Calculated properties

Q: What does r2SCAN+U give for ZnNiMnF6 (P-31c)?
A: The effective density of states in the valence band at 300 K is 2.6e+20 per cm³, the E(VB) − E(VB−1) in the spin channel of the valence-band maximum is 0.00 eV and the absolute VBM↑–VBM↓ separation is 1.50 eV.

Task: estimate the r2SCAN+rVV10 result for Cs2NaBiBr6 (P21/c).
Answer: formation enthalpy -1.56 eV per atom

Experiment gives AgInTe2 (I-42d) a band gap of 0.96 eV.
Q: What does r2SCAN give for chalcopyrite silver indium ditelluride?
A: The bandgap (r2SCAN, SOC not included) is 0.59 eV.

Q: What does r2SCAN+SOC give for NaB$_3$SeO$_7$ (P2$_1$/c)?
A: The hole-band spin splitting is 0.00 meV, the valence-band spin-splitting coefficient α is 0.00 eV Å, the conduction band spin-splitting energy is 0.00 meV and the CB spin-splitting coefficient α is 0.00 eV Å.